In₃YLa₂S₆ [C2/m], (010) biaxial strain, ε∥ = +2.25%, ε⊥ = 0 by r2SCAN meta-GGA => hole mass (harmonic mean over directions) 0.393 m_e, energy relative to the unstrained cell 8.209 meV/atom, mean in-plane stress, positive in tension 2.059 GPa
ordered Ag₂ZnSi₀.₅Ge₀.₅Se₂Te₂ [C2] by MACE-MPA-0 (machine-learned potential) => bulk modulus 40 GPa
Ga₅Ir₂ [C2/c] by r2SCAN meta-GGA => bulk modulus 123 GPa
Co2Pt2Cu3 [C2/m], -0.75% biaxial strain in the (001) plane by HSE06 hybrid DFT => density of states within about 0.2 eV of the Fermi level 0.312 states/eV per atom, spin polarisation near the Fermi level -26.21 %, largest spin moment on one atom 2.326 μB
Cu2HgSiSSe3 [Cm] by PET-MAD-S 1.6 (machine-learned potential) => formation energy -0.39 eV/atom
C₈H₁₀ [P2₁/c], under 4 GPa by HSE06+D3 => electron effective mass 1.56 m_e
HfPt3Se6Te2 [P3m1] by SCAN+rVV10 => volume 23.3 Å³/atom
Ag₃POS₃ [Cm] by DFT (PBEsol) => volume 19.6 Å³/atom
Tl₄CdP₄Se [R3m], ε_[1-100] = +3.6%, uniaxial by SevenNet-0+D3(BJ) (machine-learned potential) => volume 28.4 Å³/atom
OsLu₂LiO₆ [P2₁/c] by SevenNet-0 (machine-learned potential) => formation energy -2.53 eV/atom
PtBa₂LiO₆ [P4/mmm], ordered, space group P4/mmm, 67% unlike pairs by DFT (PBEsol) => volume 13.1 Å³/atom
C₁₀H₁₈Br₂N₄Te₂Sn [P-1] by rVV10 => volume 12.2 Å³/atom
SnHgSrBa [F-43m] by DFT (PBEsol) => longitudinal speed of sound in a polycrystal 2.984 km/s, transverse speed of sound in a polycrystal 1.755 km/s, elastic Debye temperature 179.4 K
Zn₃SiGe₂C₃S₃ [P31m], ordered, space group P31m, 33% unlike pairs by PET-OMat-S (machine-learned potential) => formation energy -0.03 eV/atom
B2 VRu [Pm-3m], at 8 GPa by HSE06 hybrid DFT => volume 12.8 Å³/atom [measured: VRu (Pm-3m) at ambient pressure: volume = 13.37 Å³/atom (diffraction)]
dicobalt nitride [P-31m] by r2SCAN meta-GGA => volume 8.9 Å³/atom [measured: Co2N (Pnnm): volume = 9.52 Å³/atom (diffraction)]